[r2SCAN] Zr5S2 [C2/c]: ⟨q_Bader⟩(Zr) = 0.71 e, ⟨q_Bader⟩(S) = -1.78 e
[HSE06] orthorhombic zinc monoantimonide: calculated band gap E_g = 0.55 eV [experimental value: band gap = 0.53 eV (orthorhombic Pbca)]
[r2SCAN] Au2NiAl [No. 99]: perceptual lightness L* = 81, redness (a*) = 3, b* value = 9, CIELAB chroma C* = 9
[r2SCAN+rVV10] CsPbBeCl5 [C2/c]: electron occupation of the 5p subshell per cesium atom = 6.0, occupied Cs 5p band center relative to the valence band maximum = -6.54 eV, electron occupation of the 6s subshell per lead atom = 2.0, occupied Pb 6s band center relative to the valence band maximum = -6.10 eV, electron occupation of the 6p subshell per lead atom = 1.2, electron occupation of the 3p subshell per chlorine atom = 5.5
[r2SCAN+rVV10] Cs2Pb2ICl5 [No. 38]: E_form = -1.70 eV atom⁻¹
[r2SCAN shifted to the HSE06 gap + spin-orbit coupling] (NH4)2PaF7 (ammonium heptafluoroprotactinate) [No. 14]: E_onset (direct absorption, α = 1/μm) = 5.98 eV, calculated onset energy in excess of the band gap E_g = 0.01 eV, E_onset (direct absorption, α = 10/μm) = 6.32 eV, absorption coefficient at 589 nm from direct transitions = 0.00 per μm, ideal solar cell efficiency for a 0.5 μm thick absorber with direct absorption only = 0.0 %
[r2SCAN+rVV10] La4RhAsTe2 [No. 10]: saturation magnetization = 0.019 T, spin polarization ratio at the Fermi level = 14 %
[r2SCAN] RbAgF4 [No. 140]: energy separation ΔE to the next valence band = 0.00 eV
[r2SCAN] Nb3Ni3C [Fd-3m]: ⟨q_Bader⟩(Nb) = 1.25 e, ⟨q_Bader⟩(Ni) = -0.60 e, ⟨q_Bader⟩(C) = -1.94 e
[r2SCAN+U shifted to the HSE06 gap] Ra2YCu2CoO7 [Pmmm]: refractive index along the a axis at 589 nm = 3.10, refractive index at 589 nm for light polarized along b = 3.45, n (E ∥ c, λ = 589 nm) = 2.51
[r2SCAN] PdTi3Te6 [No. 148]: reflectance at a wavelength of 450 nm = 43 %, reflectance at a wavelength of 550 nm = 43 %, reflectance at a wavelength of 633 nm = 41 %, reflectance at a wavelength of 650 nm = 43 %
[r2SCAN+rVV10] La6CBi2N [No. 225]: average Bader volume of La = 24.8 Å^3, average Bader volume of C = 17.3 Å^3, average Bader volume of Bi = 45.9 Å^3, average Bader volume of N = 14.9 Å^3